First-principles data

vdW-DF2 gives the (100) surface of TiIrO4 in I-4m2 (3.9 Å film) a density of states within about 0.2 eV of the Fermi level of 0.500 states/eV per atom. DFT-PBEsol predicts that the Zn_{Rh} defect (site 1 of 3) in Ru2Rh3Co3 in P3m1, No. 156 (16.7% Zn doping) has a largest spin moment on one atom of 1.785 μB. r²SCAN+D3(BJ)-ATM gives In4Ga4As4Bi3Sb in R3m an energy of mixing from InGaAsBi and InGaAsSb in the R3m structure of 1.415 meV/atom. DFT-r2SCAN gives the (110) surface of Ba2S3 in I41md (8.3 Å film) an electron affinity of 2.12 eV. DFT-PBE predicts that the (110) surface of diamond-cubic Ge in Fd-3m (14.3 Å film, hydrogen-capped) has a surface energy relative to the bulk and H2 molecules of 0.333 J/m². HSE06@PBE predicts that a sheet of β-GaS in P63/mmc (3 layers) has an ionization energy of 6.28 eV. Experimentally, GaS (P63/mmc) has an ionisation energy of 6.5 eV. DFT (LDA) gives a two-dimensional structure of orthorhombic TlI (3-layer) an ionization energy of 5.34 eV. In the lab, TlI (Cmcm) shows an ionisation energy of 5.6 eV (photoelectric emission). PBE+D3 gives Ba3SrS4 in Pm-3m (remark: doubtful) a volume of 30.7 Å³ per atom. PET-OMat-S (machine-learned potential) predicts that Ta3Nb5 in Pmmm, No. 47 has a formation energy of 0.00 eV per atom. MACE-MPA-0 (machine-learned potential) predicts that K4ZnAsP in R3m, No. 160 has a bulk modulus of 15 GPa. DFT (LDA) gives the V_{Se}^0 defect (site 6 of 7) in SnGa4Se7 in Pc, No. 7 (24-atom supercell, referenced to the pure elements) (remark: doubtful: it includes the strain energy of another functional's geometry) a formation energy of 2.26 eV. DFT-r2SCAN predicts that LaSO in Cmce, No. 64 has a computed band gap of 1.83 eV. As measured, it has a band gap of 2.56 eV (powder, diffuse reflectance). PET-OMat-S (machine-learned potential) predicts that the (11-20) surface of YAlO3 in R-3c (10.6 Å film) has a surface energy of 1.21 J/m². HSE06@PBE predicts that the (110) surface of C in Fd-3m (3.8 Å film, hydrogen-capped) has an ionization energy of 4.50 eV. SevenNet-0 (machine-learned potential) predicts that HfZr5Au2Ag in Fmm2 has a shear modulus (Hill average) of 21.47 GPa, a Young's modulus (Hill average) of 60.58 GPa, a Poisson's ratio (Hill average) of 0.411, a longitudinal speed of sound in a polycrystal of 3.788 km/s, a transverse speed of sound in a polycrystal of 1.473 km/s and an elastic Debye temperature of 179.7 K. DFT-PBEsol gives gupeiite (Fe3Si) a magnetic moment of 1.21 μB per atom. Experimentally, it has a saturation moment per atom of 1.15 μB (D0_3, polycrystal, 300 K, MPMS magnetometry).